Computed values

1. ScTaS₄ (scandium tantalum sulfide) in #10: r2SCAN+rVV10 ΔEf -1.53 eV/atom
2. Rb₂TeI₂Cl₄ in #2: r2SCAN+rVV10 ΔEf -1.30 eV/atom
3. Rh₂H₃ (rhodium hydride) in #164: r2SCAN meta-GGA ΔEf 0.06 eV/atom
4. SrLaCu₂O₆ (strontium lanthanum copper oxide) in #225: r2SCAN meta-GGA ΔEf -1.92 eV/atom
5. Ge2SbTe3Cl in R3m: r2SCAN+rVV10 ΔEf -0.23 eV/atom
6. Sr6HgRe12O48 in P222: r2SCAN meta-GGA ΔEf -2.16 eV/atom
7. CsGeF₃ in #11: r2SCAN meta-GGA ΔEf -2.65 eV/atom
8. Th₂Pt₃Te (thorium platinum telluride) in #99: r2SCAN meta-GGA ΔEf -1.20 eV/atom
9. NaW2O6 in Fm-3m: r2SCAN meta-GGA ΔEf -2.33 eV/atom
10. ordered Hf₀.₅Ti₀.₅Ga in #123: DFT (PBE) ΔEf -0.41 eV/atom
11. WTeO₅ in #13: r2SCAN+rVV10 ΔEf -1.75 eV/atom
12. Ag₂WSe₄ (silver tungsten selenide) in #121: rev-vdW-DF2 ΔEf -0.16 eV/atom
13. BeCaAsF in #129: r2SCAN meta-GGA ΔEf -2.08 eV/atom
14. SrCa₂Cd₂ intermetallic in #127: r2SCAN meta-GGA ΔEf -0.27 eV/atom
15. NaB2F7 in P1: r2SCAN+rVV10 ΔEf -3.12 eV/atom
16. orthorhombic monobasic potassium phosphate: r2SCAN+rVV10 ΔEf -2.00 eV/atom [lab value: KH2PO4 (I-42d): formation enthalpy -2.032 eV/atom (298.15 K, National Bureau of Standards evaluation)]